ordered GeAs0.5P0.5, nanosheet by RPBE (remark: doubtful) → electron affinity (EA) 3.80 eV
Si2GeSn [R3m], (11-20) surface, 8.3 Å film, hydrogen-capped by hybrid DFT (HSE06) → electron affinity (EA) 3.12 eV
rock-salt sodium bromide(001) surface [No. 225], 6.0 Å film by DFT-PBE → electron affinity (EA) 2.24 eV [expt.: NaBr (Fm-3m): electron affinity 0.4 eV (experimental parameter quoted from the review by Poole et al.)]
Sb2SeTe2 [No. 160], nanosheet, 2 layers by DFT (r2SCAN) (remark: doubtful) → electron affinity (EA) 4.87 eV
HfSeTe [No. 156], nanosheet, 1 layer by MS2 → electron affinity (EA) 4.79 eV
Mo2SeS2Te, nanosheet by DFT-PBE (remark: doubtful) → electron affinity (EA) 3.77 eV
Pb5Se3Te2 [C2/m], (100) surface, 12.7 Å film by PBE0@PBE → electron affinity (EA) 3.43 eV
ordered Na0.5Li2.5P(11-20) surface [No. 156], 10.8 Å film by hybrid DFT (HSE06) → electron affinity (EA) 2.00 eV
chalcopyrite zinc silicon diphosphide(110) surface [No. 122], 5.7 Å film by DFT-PBE → electron affinity (EA) 5.15 eV
Bi2SeTe2 [No. 160], nanosheet, 3 layers by DFT (LDA) (remark: doubtful) → electron affinity (EA) 5.70 eV
monoclinic HfO2 [P21/c], (010) surface, 10.3 Å film by DFT-PBE → electron affinity (EA) 1.25 eV [expt.: HfO2 (phase not stated): electron affinity 2.5 eV]
CdSiNSb(11-20) surface [No. 156], 9.8 Å film by hybrid DFT (HSE06) → electron affinity (EA) 3.70 eV
CdTeMoO6 [P-421m], sheet, 1 layer by r²SCAN+D3(BJ) → electron affinity (EA) 4.74 eV
Mg2H2O3 [No. 164], nanosheet, 2 layers by DFT (LDA) → electron affinity (EA) 1.11 eV
ScZnAlO4(11-20) surface [No. 160], 4.8 Å film by DFT-PBEsol → electron affinity (EA) 2.91 eV
ordered Ge0.5Si0.5O2(100) surface [No. 4], 4.3 Å film by DFT-PBEsol → electron affinity (EA) 4.12 eV